formula  symmetry  system  functional  remark  result  measured
hafnon (hafnium silicate)  -  C in an interstitial position (C_i)  DD-RSH-CAM  further charges may be stable  E(4+/2+) - E_VBM 3.54 eV; E_CBM - E(4+/2+) 5.38 eV; E(2+/0) - E_VBM 4.29 eV; E_CBM - E(2+/0) 4.63 eV; E(0/−) - E_VBM 5.47 eV; E_CBM - E(0/−) 3.44 eV  -
GaN (gallium nitride)  -  interstitial N (N_i), in the growth that favours it most  r2SCAN with HSE06 band edges  -  formation energy at the VBM for charge state +3 3.44 eV; formation energy at the VBM for charge state +2 3.36 eV; formation energy at the VBM for charge state +1 3.71 eV; formation energy at the VBM for charge state 0 5.71 eV; formation energy at the VBM for charge state -1 8.33 eV  -
AgNi(CO3)2  C2/c  (11-1) surface, ending in O over O and Ag, from the bulk band edges  HSE06  -  valence band maximum below the vacuum level 7.9 eV  -
monoclinic C3 K1 N3 O4  C2/m  N vacancy (V_N), site 8j at 0.11 0.26 0.79  r2SCAN with HSE06 band edges  -  number of unpaired spins in charge state 0 1; number of unpaired spins in charge state -1 0.00  -
tetragonal CuFeSe2 (copper iron selenide)  P-42m  -  r²SCAN  -  mean atomic volume 21 Å³/atom  CuFeSe2 (P-42c): volume = 21.12 Å³/atom (diffraction)
(10-2) monoclinic F1 Mo1 O4 Tb1 surface  P2_1/c  O-terminated, with F and 2 O beneath, from the bulk band edges  r²SCAN  4f levels left out  electron affinity χ 3.9 eV  -
La3Gd5O12  I212121  (101) surface, ending in LaO2 over Gd2O2, from the bulk band edges  HSE06  -  electron affinity χ 0.1 eV  -
tetragonal Al1 Cu1 Mg2 Se4  I-42m  -  r²SCAN  -  mean atomic volume 24 Å³/atom  -
brookite TiO2  Pbca  F on O's site, site 8c at 0.18 0.51 0.35  r2SCAN with HSE06 band edges  further charges may be stable  number of unpaired spins in charge state +1 0.00; number of unpaired spins in charge state 0 1  -
orthorhombic GaVO4 (gallium vanadate)  Cmcm  Mg substituting for Ga (Mg_Ga)  HSE06  further charges may be stable  E(+/0) - E_VBM 0.36 eV; E_CBM - E(+/0) 4.40 eV; E(0/−) - E_VBM 0.55 eV; E_CBM - E(0/−) 4.21 eV  -
(001) orthorhombic La3 Nb1 O7 surface  Cmcm  La2O3-terminated, with 2 O beneath, from the bulk band edges  r²SCAN  -  electron affinity χ 0.9 eV  -
double perovskite calcium magnesium tungstate  -  Mg vacancy (V_Mg), in the growth that favours it most  r2SCAN with HSE06 band edges  further charges may be stable  midgap formation energy 2.09 eV  -
(100) monoclinic Ag1 Ba1 Ca1 surface  P2_1/c  Ba-terminated, with Ag beneath  r²SCAN  -  work function Φ 2.3 eV  -
monoclinic Al2 Ge2 O7  C2/c  Sb substituting for Ge (Sb_Ge)  r2SCAN with HSE06 band edges  -  zero-phonon line energy E_ZPL for capture of a hole by the defect with charge 0 3.68 eV; Franck-Condon shift d_FC for capture of a hole by a center of charge 0 1.54 eV; average vibrational quantum for hole capture by a center of charge 0 62 meV; S (Huang–Rhys, lower bound) for h⁺ capture at q = 0 24.7; classical barrier for nonradiative hole capture in charge state 0 0.74 eV; vertical emission energy for radiative hole capture by the 0 state 2.14 eV  -
monoclinic Mg1 P1 S2 Se1  C2/m  Cl substituting for S (Cl_S), in the growth that favours it most  r2SCAN+rVV10 with HSE06 band edges  -  formation energy at the VBM for charge state +1 0.07 eV; formation energy at the VBM for charge state 0 1.52 eV; formation energy at the VBM for charge state -1 3.34 eV  -
monoclinic Mo2 O9 Zn3  P2_1/m  -  r²SCAN  -  formation energy from the elements -1.9 eV atom⁻¹  -